With r²SCAN, we obtain for SrMg2Pd (Cmcm) a total magnetic moment per atom of 0.00 Bohr magnetons per atom. Calculations on monoclinic MgWO4 (gap: G0W0) with MPB, on r2SCAN with the gap of G₀W₀@r2SCAN yield a min. wavelength for anomalous dispersion (negative β2) in a waveguide of 583 nm. Calculations on AgIrF7 (Pnma) with r2SCAN0 yield an average volume per atom of 15.5 A^3/atom. As measured, it has a volume of 15.35 Å³/atom (diffraction). With r2SCAN+rVV10, we obtain for Cu3In3O8 (P21/c) a bulk modulus B0 of 148 GPa. With HSE, we obtain for tusionite (MnSn(BO3)2) a theoretical Eg^dir of 4.07 eV. With r²SCAN, we obtain for gamma-Ga (Cmcm) an average volume per atom of 18.2 A^3/atom. When it is measured, the volume is 18.63 Å³/atom (220 K, diffraction). Calculations on LuAlO3 (Pnma) with an optimally tuned hybrid with spin-orbit coupling yield a theoretical energy band gap of 8.98 eV. With r²SCAN, we obtain for the (100) surface of SbO2F (Cc) (remark: may be polar) a surface energy per unit area of 0.88 J m-2. With G₀W₀@r2SCAN, we obtain for BaNiO3-type BaZrSe3 a G0W0 quasiparticle lifetime of electrons 2 eV above the Fermi level of 10.1 fs, a G₀W₀ IMFP for 2 eV electrons of 1.9 nm, a G₀W₀ IMFP for 5 eV electrons of 2.1 nm, a hot-hole lifetime at 2 eV (G0W0) of 4.9 fs and an inelastic mean free path (IMFP) of 2 eV holes from G₀W₀ of 1.7 nm. Calculations on Zr6C3O2 (C2/m) with r²SCAN yield a resistivity ρ at 300 K of 30.2 μΩ·cm. Calculations on TaNb2In (Cmmm) with r²SCAN yield an elastic shear modulus of 50 GPa and a Young's modulus of 135 GPa. With r2SCAN, with independent particles, we obtain for Zr3ON (R-3) a film k at 193 nm of 1.71, a film RI at 193 nm of 1.65 and a thickness giving an optical density (OD) of 3 at a wavelength of 193 nm of 63 nm.